When the (001) surface of ZrPdGe (Pnma, No. 62) (7.7 Å thick layer) is calculated with DFT-PBEsol, the surface energy is 2.3 J/m2.

We ran DFT-HSE06 on a neutral Ge-on-Si antisite in Ge3Si2C3 (Fmm2) (64-atom cell, from the pure elements) and found that its formation energy is 0.9 eV.

We ran PET-MAD-S 1.6 (machine-learned potential) on Ba₂Mg₂AsPH₂ (P31m, No. 157) and found that its shear modulus (Hill average) is 26.38 GPa, its Young's modulus (Hill average) is 64.78 GPa, its highest zone-centre vibration of the computed cell is 1153 cm⁻¹, its energy of mixing from BaMgAsH and BaMgPH in the P3m1 structure is 0.267 meV/atom, its Poisson's ratio (Hill average) is 0.228 and its longitudinal speed of sound in a polycrystal is 4.292 km/s.

We ran DFT-HSE06 on the (100) surface of InAl₂As₂Sb (I4̄m2, No. 119) (8.5 Å thick layer) and found that its theoretical smallest direct gap is 1.811 eV.

When the (112̄0) surface of Al₂PAs (P6̄m2, No. 187) (9.1 Å thick layer) is calculated with DFT-PBEsol, the ionization potential is 5.2 eV.

We ran DFT-PBEsol on the (101̄0) surface of Ti₆PtGe₂ (P6̄2m, No. 189) (12.4 Å thick layer) and found that its density of states within about 0.2 eV of the Fermi level is 1.263 states/eV per atom.

We ran DFT-r2SCAN on Ti₆GaC (R3̄, No. 148) and found that its density of states within about 0.2 eV of the Fermi level is 0.880 states/eV per atom.

When the neutral V_Rh defect in SrRhGa₃ (I4mm, No. 107) (supercell size: 25 atoms, reference: pure elements) is calculated with rMS-RPBEl (remark: doubtful: it includes the strain energy of another functional's geometry), the formation energy is 1.6 eV.

We ran DFT-HSE06 on Hf₂Zr₃C₂N₃ (I4/mmm, No. 139) and found that its theoretical band gap is 0.0 eV.

When BaHfF₆ (Cmme, No. 67) is calculated with DFT-HSE06 (remark: doubtful: two programs disagree under PBEsol), the theoretical band gap is 9.4 eV.

We ran DFT-HSE06 on the Zn_Cu defect in YCu₆O₈Cl (Fm3̄m, No. 225) (substitution level 1/12) and found that its density of states within about 0.4 eV of the Fermi level is 0.314 states/eV per atom.

We ran HSE06+D3(BJ) on a neutral Ga-on-Bi antisite in BiGaSnTe (R3m) (28-atom cell) and found that its density of states within about 0.4 eV of the Fermi level is 0.048 states/eV per atom.

When La₆In₂Al (P6̄2m, No. 189) is calculated with DFT-PBEsol, the lowest optical phonon at the zone centre (negative if imaginary) is 36.21 cm⁻¹.

When the (100) surface of Zr₂Rh₂In (P4/mbm, No. 127) (7.5 Å thick layer) is calculated with PET-OMat-S (machine-learned potential), the surface energy is 1.6 J/m2.

We ran DFT-PBEsol on half-Heusler ZrNiGe and found that its bulk modulus is 152 GPa.

When a (100) film of SrCuZnGe2 (about 9 Å thick (on the ordered crystal's own axes), with Cd for the outermost Zn) is calculated with DFT-PBEsol, the density of states within about 0.2 eV of the Fermi level is 0.528 states/eV per atom.

We ran DFT-r2SCAN on HfIn2 (P4/mmm) and found that its density of states within about 0.4 eV of the Fermi level is 0.655 states/eV per atom.

We ran DFT-PBEsol on the Ni_Cu defect in MnCo₂CuN (P2/m, No. 10) (substitution level 1/6) and found that its density of states within about 0.4 eV of the Fermi level is 0.950 states/eV per atom, its spin polarisation near the Fermi level is -21.48 %, its net spin moment of the cell is 26.84 μB and its largest spin moment on one atom is 2.169 μB.

We ran PBEsol+DMFT on a (0001) film of Ru2Co5 (about 14 Å thick ({111} on the underlying cubic axes), with Ir for the outermost Ru) and found that its largest lasting moment of a d shell in the paramagnet is 0.802 μB, its largest instantaneous moment of a d shell is 1.636 μB and its mass enhancement of the quasiparticles is 1.995.

We ran r2SCAN+D3(BJ)+SOC on Sn₂S₃Te (P3m1, No. 156) and found that its density of states within about 0.4 eV of the Fermi level is 0.209 states/eV per atom.

When the (100) surface of YZrGe (P4/nmm, No. 129) (8.3 Å thick layer) is calculated with DFT-PBEsol, the surface energy is 1.6 J/m2.

We ran DFT-HSE06 on HgZnS₂ (Pna2₁, No. 33) and found that its volume is 23 Å³/atom.

We ran MACE-MPA-0 (machine-learned potential) on the Na_Li defect in Li₂TlBiCl₆ (R3̄, No. 148) (substitution level 1/6) and found that its substitution energy is 0.0 eV.

We ran DFT-r2SCAN on a sheet of Hf2S2TeSe and found that its formation energy is -1.5 eV/atom.

We ran DFT-r2SCAN on the (100) surface of ThPt₂B₂C (I4/mmm, No. 139) (7.6 Å thick layer) and found that its theoretical band gap is 0.0 eV. In the lab, bulk ThPt2B2C (I4/mmm) shows a band gap of 0 eV (a metal, no gap).

We ran DFT-PBEsol on the (001) surface of Zr₂CrN₃ (Immm, No. 71) (9.3 Å thick layer) and found that its surface energy is 2.8 J/m2.

We ran DFT-PBEsol on the neutral Ta_Zr defect in a sheet of Zr₂TaSe₆ (36-site supercell) and found that its work function is 5.1 eV.

We ran DFT-r2SCAN on the As_Te defect (next to 3 Cu and 1 Ga) in CuGaTe₂ (P3m1, No. 156) (substitution level 1/18) and found that its lattice constant a is 4.233 Å, its lattice constant c is 6.998 Å, its mean distance from the doped site to its 4 nearest neighbours is 2.344 Å and its change in volume per atom is -1.548 %.

When PbCd₂STe₂ (P3m1, No. 156) is calculated with sX-LDA, the theoretical band gap is 1.2 eV.

When the (100) surface of Ti2Pt2Pd (P4/mbm) (3.6 Å film) is calculated with rMS-RPBEl, the work function is 4.4 eV.

We ran DFT-r2SCAN on MgPdF₆ (R3̄, No. 148) and found that its theoretical band gap is 2.5 eV.

We ran MACE-MPA-0 (machine-learned potential) on Sr₂SiO₄ (I4/mmm, No. 139) and found that its volume is 12 Å³/atom.